## tetragonal AlCu₂Se₂ [I4/mmm], fixed Cu₂TlSe₂ cell
PET-OMat-S (machine-learned potential) results
remark: without LO-TO splitting
highest optical phonon frequency at Γ: 173 cm⁻¹

## CdSnO3 [C2/m]
MACE-MPA-0+D3(BJ) (machine-learned potential) results
remark: without LO-TO splitting
highest optical phonon frequency at Γ: 686 cm⁻¹

## tetragonal NiW [P4/mmm]
PBE results
remark: without LO-TO splitting
highest optical phonon frequency at Γ: 217 cm⁻¹

## triclinic In₅BP₂As₄ [P1]
PET-OMAD-S+D3(BJ) (machine-learned potential) results
remark: without LO-TO splitting
highest optical phonon frequency at Γ: 729 cm⁻¹

## rhombohedral Sn₂Cu₃Ni₃ [R3m]
PET-OMat-S (machine-learned potential) results
remark: without LO-TO splitting
highest optical phonon frequency at Γ: 211 cm⁻¹

## cubic InTe [Fm3̄m], P = 4 GPa
PBEsol+D3 results
remark: without LO-TO splitting
highest optical phonon frequency at Γ: 113 cm⁻¹

## monoclinic NbTaK₂O₆ [Pm], -0.75% isotropic strain within the (001) plane
PBEsol results
remark: without LO-TO splitting
highest optical phonon frequency at Γ: 831 cm⁻¹

## galena (PbS) [Fm-3m]
PBE results
remark: without LO-TO splitting
highest optical phonon frequency at Γ: 56 cm⁻¹
measured: highest zone-centre phonon 65 cm⁻¹ (at 300 K)

## cubic VN
PBEsol results
remark: without LO-TO splitting
highest optical phonon frequency at Γ: 394 cm⁻¹

## orthorhombic ZnSnPBi [Pmm2]
MACE-MPA-0 (machine-learned potential) results
remark: without LO-TO splitting
highest optical phonon frequency at Γ: 287 cm⁻¹

## In2AuSb3 [Imm2]
r2SCAN results
remark: without LO-TO splitting
highest optical phonon frequency at Γ: 166 cm⁻¹

## monoclinic LaSbTe₃ [P2₁/m]
MACE-MPA-0 (machine-learned potential) results
remark: without LO-TO splitting
highest optical phonon frequency at Γ: 153 cm⁻¹

## tetragonal ZnCdCa₂O₄ [P4/mmm]
SevenNet-0 (machine-learned potential) results
remark: without LO-TO splitting
highest optical phonon frequency at Γ: 419 cm⁻¹

## tetragonal GeSi₂ [I4̄m2], -1% isotropic strain within the (001) plane
LDA results
remark: without LO-TO splitting
highest optical phonon frequency at Γ: 487 cm⁻¹

## trigonal ZnHgCdTe₃ [P3m1]
PBEsol results
remark: without LO-TO splitting
highest optical phonon frequency at Γ: 179 cm⁻¹

## rhombohedral CsS₂O₆ [R3̄m]
r2SCAN+D4 results
remark: without LO-TO splitting
highest optical phonon frequency at Γ: 778 cm⁻¹